Crystal & Space group & Case & Theory & Remark & Calculated E$_{gap}$ [eV] & observed \\
\hline
Hf$_2$Pb$_3$O$_7$ & I4/mmm, tetragonal & - & PW91 & - & 2.11 & - \\
Sn$_2$GeC & P$\bar{4}$m2, tetragonal & P = 4 GPa & DFT-LDA & - & 0.00 & - \\
sellaite (MgF$_2$) & - & -3.6% biaxial strain in (001), no Poisson relaxation & mBJ & - & 11.31 & unstrained MgF2 (P42/mnm): band gap = 12.0 eV \\
AlCoRhTi & Pmmm, orthorhombic & - & DFT (PBE) & - & 0.00 & - \\
SiTeO4 & Cmmm & at 20 GPa & PBE+D3(BJ) & doubtful: the gap is so narrow that the bands may be crossed or inverted & 0.14 & - \\
ScVGe4 & F222 & +0.5% biaxial strain in the (010) plane & DFT (PBE) & - & 0.00 & - \\
1T-HfS$_2$ & - & (0001) plane strained biaxially by +3% & HSE06 hybrid DFT & - & 1.94 & unstrained HfS2 (1T layered, P-3m1): band gap = 2.0 eV \\
Ti$_2$PbSrO$_6$ & Pmm2, orthorhombic & +2.4% biaxial strain in (100), no Poisson relaxation & DFT (PBEsol) & - & 2.00 & Pb0.5Sr0.5TiO3 (alloy): optical gap = 3.55 eV (film) \\
ordered PbHf$_{0.5}$Ti$_{0.5}$O$_3$ & Pmm2, orthorhombic & - & SCAN & - & 2.73 & - \\
Hf3ZrO8 & P-4m2 & -2.4% biaxial strain in the (001) plane & GW (G0W0 from PBE) & - & 6.11 & - \\
ordered BeI$_{1.25}$Br$_{0.75}$ & P1, triclinic & (001) plane strained biaxially by -0.5% & revPBE+D3(BJ) & - & 4.37 & - \\
orthorhombic PtSi & Pnma, orthorhombic & (001) plane strained biaxially by -3.6% & TPSS & - & 0.00 & unstrained PtSi (B31, Pnma): band gap = 0 eV (a metal, no gap) \\